Computed values

At the HSE06@PBE level, an ultrathin sheet of BiGeSbTe4 (uniaxial strain of -1.5% parallel to the shortest primitive vector) (remark: doubtful) shows an electron affinity of 3.86 eV.

At the PBEsol0 level, ordered AlAs0.75Sb0.25 (Pmm2, no. 25) ((100)-plane biaxial strain: -1.6%) shows a theoretical smallest direct gap of 2.320 eV.

At the SevenNet-0 (machine-learned potential) level, AlBa2O6Ta (Fm-3m, no. 225) shows a volume of 13.1 Å³/atom.

At the PBEsol level, Ru ([0001], [1-100] shear strain component = +2.25%) (remark: without LO-TO splitting) shows a top optical phonon of 266 cm-1.

According to PET-OMat-S (machine-learned potential), CoSi4Ti2Zr (Pmm2, no. 25) (remark: without LO-TO splitting) has a top optical phonon of 393 cm-1.

At the r²SCAN level, α-Sn (Fd-3m) shows a Poisson's ratio (Hill average) of 0.260, a Vickers hardness (empirical estimate) of 3.755 GPa, a longitudinal speed of sound in a polycrystal of 3.709 km/s, a transverse speed of sound in a polycrystal of 2.112 km/s and an elastic Debye temperature of 212.9 K. Experiment gives it a Debye temperature of 210 K (gray, calorimetric, low-temperature limit). Experiment gives Sn (I41/amd) a longitudinal speed of sound of 3.32 km/s (polycrystal, 295 K) and a transverse speed of sound of 1.67 km/s (polycrystal, 295 K). Experiment gives Sn (bct, I41/amd) a Vickers hardness of 5 kgf/mm² (annealed). Experiment gives Sn (tetragonal, I41/amd) a Poisson's ratio of 0.33 (298 K).

At the HSE06@PBE level, NaSi (C2/c) (+0.8% biaxial strain in the (001) plane) shows a theoretical smallest direct gap of 1.809 eV.

At the rVV10 level, Cl6MnPb (Pmma, no. 51) shows an energy of formation of -0.95 eV/atom.

At the PBE level, O4SiZr (C2, no. 5) shows an energy of formation of -3.04 eV/atom. Experiment gives O4SiZr (I41/amd) a formation enthalpy of -2024 kJ/mol, or -3.496 eV/atom (298 K, NIST-JANAF thermochemical tables).

According to GFN1-xTB (tight binding), ordered Si0.5Ge0.5 (Pmma, no. 51) (+3.6% [001] uniaxial strain) has a lowest optical phonon at the zone centre (negative if imaginary) of 86.74 cm⁻¹.

At the PBE level, an ultrathin sheet of HfSe2 (with the lattice vectors of HfS2) (remark: doubtful: the gap is so narrow that the bands may be inverted) shows a hole mass (harmonic mean over directions) of 0.167 m_e.

According to PBE0, Ge2SbScSe5 (P3m1, no. 156) has a theoretical band gap of 1.60 eV.

At the PBE level, ordered Sn0.5Si0.5O2 (C2/m, no. 12) shows a hole mass (harmonic mean over directions) of 1.550 m_e.

At the PET-OMat-S (machine-learned potential) level, Cd2Sb2Sr (P-3m1, no. 164) ((10-10)-plane biaxial strain: +0.75%) shows a volume of 31.8 Å³/atom. As measured, unstrained Cd2Sb2Sr (P-3m1) has a volume of 30.04 Å³/atom (diffraction).

At the HSE06@PBE level, CNa (I4_1/acd, no. 142) ((001)-plane biaxial strain: +1.5%) shows a theoretical band gap of 4.66 eV.

At the PBEsol level, AgCo (P-6m2, no. 187) ((11-20)-plane biaxial strain: -3%, cell clamped out of plane) shows a net moment of 0.83 μB/atom.